r2SCAN+rVV10 gives Mn4In4Se5S5 (Cm) an occupation n_3d per Mn atom of 5.3, a mean energy of the filled manganese 3d states measured from the valence band edge of -3.00 eV, an occupation n_5s per In atom of 1.0, a mean energy of the filled indium 5s states measured from the valence band edge of -7.25 eV, an occupation n_5p per In atom of 1.6 and an occupation n_4p per Se atom of 4.6.

DFT-r2SCAN predicts that AgZnF$_{5}$ (P-1, triclinic) has a computed smallest valence-to-conduction band separation at the same k-point of 0.87 eV.

DFT-r2SCAN gives TaFe2Ni (P4/mmm) a volume-normalized absorption cross section of a small nanosphere in water (400–700 nm) of 8.2 μm²/μm³ and a volume-normalized absorption cross section of a small nanosphere in water (700–1350 nm) of 3.4 μm²/μm³.

r2SCAN shifted to the HSE06 gap gives GeV4S8 (I-4m2) a refractive index n (λ → ∞) of 3.39, a high-frequency dielectric constant ε$_{∞}$ of 11.5, an index of refraction at 589 nm of 3.27, a lowest photon energy with direct absorption coefficient α$_{dir}$ ≥ 1 μm⁻¹ of 1.21 eV, a computed optical absorption onset relative to E$_{g}$ of 0.18 eV and a lowest photon energy with direct absorption coefficient α$_{dir}$ ≥ 10 μm⁻¹ of 1.39 eV. As measured, GeV4S8 (cubic lacunar spinel, F-43m) has an electronic permittivity of 12.6 (single crystal, 100 K, infrared reflectivity).

r2SCAN+U+rVV10 gives KPbFe2Br8 (C2/m) an occupation n_3p per K atom of 6.0, a mean energy of the filled potassium 3p states measured from the valence band edge of -12.99 eV, an occupation n_6s per Pb atom of 2.0, a mean energy of the filled lead 6s states measured from the valence band edge of -7.14 eV, an occupation n_6p per Pb atom of 1.4 and an occupation n_3d per Fe atom of 6.1.

DFT-r2SCAN gives Y$_{2}$ScZnN (P4/mmm, tetragonal) a volume per atom of 20 Å^3/atom.

r2SCAN+rVV10 gives C$_{30}$H$_{40}$S$_{8}$ (P-1, triclinic) a nearest-neighbour bond length d(C–H) of 1.08 angstrom, a nearest-neighbour spacing d(C–C) of 1.35 angstrom and a nearest-neighbour bond length d(C–S) of 1.72 angstrom.

DFT-r2SCAN gives SrHfCu$_{10}$ (Pmmm, orthorhombic) an ε$_{2}$ at 3 eV excluding the intraband (Drude) term of 8.5 and an ε$_{2}$ at 5 eV excluding the intraband (Drude) term of 6.1.